AuAlS₂ in P4₂/m, #84, V_{Au}⁰, simulation box of 32 atoms by PBE0 => theoretical widest DOS gap near the Fermi level EF 3.734 eV, theoretical energy gap between occupied and unoccupied states 0.751 eV, total spin magnetic moment of the cell 1 μB, maximum spin magnetic moment on a single atom 0.284 μB
SnGe2SSe2 in P3m1, Ga substituting for Sn (next to 3 S and 3 Se), 16.7% Ga by HSE06 => theoretical widest DOS gap near the Fermi level EF 0.364 eV, theoretical energy gap between occupied and unoccupied states 0.000 eV
Hf₂ZrSn₂Se₁₀ in P-1, #2, S_{Se} (next to 1 Hf and 2 Sn), 1 of 20 replaced by HSE06+D3(BJ) => theoretical widest DOS gap near the Fermi level EF 0.561 eV, theoretical energy gap between occupied and unoccupied states 0.561 eV
CsBeCuS2 in Cmme by HSE12s+SOC => theoretical widest DOS gap near the Fermi level EF 3.139 eV, theoretical energy gap between occupied and unoccupied states 3.139 eV
CaIrO3-type magnesium metagermanate, Pb_{Ge}, 1 of 6 replaced by evGW0@r2SCAN => theoretical widest DOS gap near the Fermi level EF 4.213 eV, theoretical energy gap between occupied and unoccupied states 4.213 eV; vs observed: undoped MgGeO3 (Pbca): optical gap = 5.68 eV (polycrystal, 295 K, diffuse reflectance)
YScN₂ in C2, #5, Y_{Sc}⁰ (site 1 of 3), simulation box of 36 atoms by HSE06 => theoretical widest DOS gap near the Fermi level EF 0.987 eV, theoretical energy gap between occupied and unoccupied states 0.987 eV
CaGe₂O₅ in P-1, #2, W_{Ca}, 1 of 4 replaced by HSE06 (remark: doubtful: the moment doesn't fit the electron count, so bands are partly filled on this k-mesh) => theoretical widest DOS gap near the Fermi level EF 2.184 eV, theoretical energy gap between occupied and unoccupied states 0.000 eV, total spin magnetic moment of the cell 3.25 μB, maximum spin magnetic moment on a single atom 1.633 μB
orthorhombic CsMnO4 in Pnma, Re substituting for Mn, 1 in 4 by HSE06 => theoretical widest DOS gap near the Fermi level EF 3.762 eV, theoretical energy gap between occupied and unoccupied states 3.762 eV
Ga₄As₃Bi in P-43m, #215 by HSE06 => theoretical widest DOS gap near the Fermi level EF 0.259 eV, theoretical energy gap between occupied and unoccupied states 0.259 eV
BiSb₃Se₄Te₂ in Cm, #8, N_{Se} (site 2 of 4), 1 of 12 replaced by r2SCAN+D3(BJ) => theoretical widest DOS gap near the Fermi level EF 0.729 eV, theoretical energy gap between occupied and unoccupied states 0.000 eV
ferric fluoride in I4₁/amd, #141, Pb_{Fe}, 1 of 8 replaced by HSE06 => theoretical widest DOS gap near the Fermi level EF 1.772 eV, theoretical energy gap between occupied and unoccupied states 1.330 eV, total spin magnetic moment of the cell 4 μB, maximum spin magnetic moment on a single atom 4.286 μB
ordered In₀.₂Ga₀.₈As₀.₂Sb₀.₈ in Cm, #8, As_{Sb}⁰ (site 3 of 4), simulation box of 30 atoms by PBEsol0 (remark: doubtful: the k-mesh, or the interpolation on it, may be too coarse) => theoretical widest DOS gap near the Fermi level EF 0.621 eV, theoretical energy gap between occupied and unoccupied states 0.621 eV